Simulation summary

We ran r2SCAN on MgGeO2 (space group P4/nmm) (remark: doubtful: it includes the strain energy of another functional's geometry) and found that its E_f is -1.71 eV/atom.
When GeCSi6 (space group Cm) is calculated with PET-OMat-S (machine-learned potential), the E_f is 0.18 eV/atom.
When a freestanding sheet of ScSb3Se2Te4 is calculated with LDA (remark: doubtful: it includes the strain energy of another functional's geometry), the E_f is -0.43 eV/atom.
When PbSn2Se3 (space group P-3m1) is calculated with r2SCAN, the E_f is -0.50 eV/atom.
We ran PET-MAD-S 1.6 (machine-learned potential) on In3PAs2 (space group Cmc21) and found that its E_f is -0.37 eV/atom.
We ran PBEsol on MgZnAsF (space group P3m1) and found that its E_f is -1.09 eV/atom.
We ran r2SCAN+rVV10 on TiMoGe4 (space group P2/c) (remark: doubtful: it includes the strain energy of another functional's geometry) and found that its E_f is -0.22 eV/atom.
We ran LDA on Hg3Sb (space group Pmmm) (remark: doubtful: it includes the strain energy of another functional's geometry) and found that its E_f is 0.02 eV/atom.
We ran PBE on Dy5Ni2In4 (space group Pbam) and found that its E_f is -0.54 eV/atom.
We ran SevenNet-l3i5+D3(BJ) (machine-learned potential) on ZrSi4C5 (space group R3m) and found that its E_f is -0.13 eV/atom.
Measurements on Sc2O3 (Ia-3) find a formation enthalpy of -1910.6 kJ/mol. When Sc2O3 (space group Fdd2) is calculated with MACE-MPA-0 (machine-learned potential), the E_f is -3.55 eV/atom.
We ran MACE-MPA-0 (machine-learned potential) on AuSn2Sb2 (space group Aea2) and found that its E_f is -0.01 eV/atom.
We ran AM05 on PtPdSi2 (space group Pmn21) and found that its E_f is -0.66 eV/atom.
We ran SevenNet-l3i5 (machine-learned potential) on Mo2S2SeTe (space group P3m1) (remark: doubtful: it includes the strain energy of another functional's geometry) and found that its E_f is -0.61 eV/atom.
We ran PBE on LiAgNi2O4 (space group P2/m) and found that its E_f is -0.85 eV/atom.
We ran PBE on MoAlN2 (space group P4/mmm) (remark: doubtful: it includes the strain energy of another functional's geometry) and found that its E_f is -0.41 eV/atom.
When HfZr3C4 (space group Pm-3m) is calculated with LDA (remark: doubtful: it includes the strain energy of another functional's geometry), the E_f is -0.95 eV/atom.
Experiment gives HfSiO4 (I41/amd) a formation enthalpy of -2050 kJ/mol (powder, 298 K, drop solution calorimetry). We ran PBE on HfSiO4 (space group C2) and found that its E_f is -3.08 eV/atom.
When Hf3MoTi2N6 (space group C2/m) is calculated with PET-OMAD-S (machine-learned potential), the E_f is -1.66 eV/atom.
We ran rev-vdW-DF2 on SnIn2Te4 (space group R-3m) and found that its E_f is -0.26 eV/atom.
We ran PBE on Ta5C2N3 (space group R-3m) and found that its E_f is -0.78 eV/atom.
We ran PBE+U on RbNi2F6 (space group C2/c) and found that its E_f is -2.37 eV/atom.
When SrAl2TiO6 (space group P4/mmm) is calculated with PBE (remark: doubtful: it includes the strain energy of another functional's geometry), the E_f is -2.60 eV/atom.
When La2RuAlO6 (space group P4/mmm) is calculated with SevenNet-l3i5 (machine-learned potential), the E_f is -2.61 eV/atom.
We ran LDA on AlSc3O6 (space group Cm) (remark: doubtful: it includes the strain energy of another functional's geometry) and found that its E_f is -3.66 eV/atom.
Experimentally, AlSb (F-43m) has a formation enthalpy of -12.034 kcal/mol, or -0.26092 eV/atom (298 K). When B3 AlSb is calculated with PBEsol, the E_f is -0.11 eV/atom.
When Be3HgO4 (space group Amm2) is calculated with r2SCAN+rVV10 (remark: doubtful: it includes the strain energy of another functional's geometry), the E_f is -2.05 eV/atom.
When RuMoCN (space group P-6m2) is calculated with r2SCAN (remark: doubtful: it includes the strain energy of another functional's geometry), the E_f is 0.24 eV/atom.
We ran LDA on VHfTaS6 (space group P3m1) (remark: doubtful: it includes the strain energy of another functional's geometry) and found that its E_f is -1.26 eV/atom.
We ran LDA on BaSrHf2O6 (space group Amm2) and found that its E_f is -3.70 eV/atom.
When Ga2Al3As4Sb (space group R3m) is calculated with PBE+D3(BJ), the E_f is -0.32 eV/atom.
We ran PET-MAD-S 1.6 (machine-learned potential) on TaWN2 (space group Pmm2) (Pmm2 order with 17% unlike pairs) and found that its E_f is -0.76 eV/atom.